crystal; space group; system; method; remark; result; experiment
NiCu2Al2; Cm; (010) surface, 3.5 Å film; DFT-PBEsol; -; specific surface energy 1.83 J/m^2; -
(0 1 0)-oriented KGeF3 surface; No. 11; t_film = 11.2 Å; sX-LDA; -; calculated bandgap energy 5.04 eV; -
Ag2CdSnS2Se2; Fmm2; Br substituting for S, 1 in 8; DFT-PBEsol; -; ΔE_sub 0.18 eV; -
CaCu2S2; P-3m1; (11-20) surface, 11.5 Å film; DFT-PBEsol; -; calculated direct gap Eg,dir 1.213 eV; -
Cu2GaAlO4; P-3m1; -; mBJ; -; "calculated largest Eg near the Fermi energy 1.714 eV; calculated gap between the highest occupied and lowest unoccupied levels 1.714 eV"; CuAl0.5Ga0.5O2 (alloy, R-3m): band gap = 2.84 eV (optical absorption)
Sc2Se3; R-3m; sheet, 1 layer; r²SCAN+rVV10; -; E_vac − E_VBM 6.67 eV; -
Ta5In; C2/m; V substituting for Ta (site 1 of 3), 1 in 20; r²SCAN+SOC; -; density of states within about 0.4 eV of the Fermi energy 0.844 states/eV per atom; -
(1 0 0)-oriented Ba4SbTe2Cl surface; No. 139; t_film = 13.7 Å; DFT-HSE06; -; calculated bandgap energy 1.31 eV; -
(1 0 0)-oriented Pb2SnSSe2 surface; No. 44; t_film = 4.2 Å; DFT-r2SCAN; -; calculated direct gap Eg,dir 1.854 eV; -
(11-20)-oriented Ta2W2Mo surface; No. 166; t_film = 9.0 Å; DFT-HSE06; -; density of states within about 0.2 eV of the Fermi energy 0.540 states/eV per atom; -
Na2AcSbTe4; No. 10; neutral interstitial Te, 32-atom supercell; DFT-HSE06; -; "calculated largest Eg near the Fermi energy 0.966 eV; calculated gap between the highest occupied and lowest unoccupied levels 0.966 eV"; -
(1 0 0)-oriented NbVO5 surface; No. 129; t_film = 10.2 Å; DFT-r2SCAN; -; calculated bandgap energy 2.05 eV; -
ZrTiMo2C4; No. 12; -; DFT-PBEsol; without LO-TO splitting; highest optical phonon frequency at Γ 720 cm-1; -
rhombohedral LaGaO3; No. 167; Pb on the Ga site, 1-in-8 replacement; BEEF-vdW; -; "cell spin magnetic moment 0.999 Bohr magnetons; largest atomic spin magnetic moment 0.255 Bohr magnetons"; -
(10-10)-oriented Mg2LaAu4Zn surface; No. 166; t_film = 3.9 Å; r²SCAN+D3(BJ); -; specific surface energy 1.24 J/m^2; -
Nb3Ni2; No. 139; -; DFT-r2SCAN; -; average volume per atom 15.1 A^3/atom; -
Sc4SbTeSe2; No. 10; -; DFT-PBEsol; -; Debye temperature from elastic constants 332.0 K; -
Sr6N2OF3; No. 12; -; SCAN+rVV10; -; density of states within about 0.4 eV of the Fermi energy 0.256 states/eV per atom; -
Hf2RuRh; P4/mmm; (110) surface, 6.8 Å film; BLYP; -; specific surface energy 1.49 J/m^2; -
Si4C3Sn; R3m; (11-20) surface, 8.3 Å film; DFT-r2SCAN; -; density of states within about 0.2 eV of the Fermi energy 0.206 states/eV per atom; -
Ni4AuAl3; No. 123; Pb on the Al site (site 1 of 3), 1-in-12 replacement; DFT-HSE06; -; ΔE_sub 2.99 eV; -
Ag3GaAl2; No. 59; -; PET-OMAD-S (machine-learned potential); -; formation energy -0.08 eV atom⁻¹; -
Ta3GeN; No. 63; Bi on the Ge site, 1-in-6 replacement; DFT-HSE06; -; density of states within about 0.4 eV of the Fermi energy 0.325 states/eV per atom; -
Cd3Pb5Sn2Se4Te6; No. 5; -; DFT-r2SCAN; -; "ρ 7.340 g cm⁻³; nearest-neighbor distance averaged over all atoms 2.982 angstrom; unit-cell parameter a 7.615 angstrom; b 22.20 angstrom; unit-cell edge length c 7.618 angstrom; β (conventional cell) 108.9 degrees"; -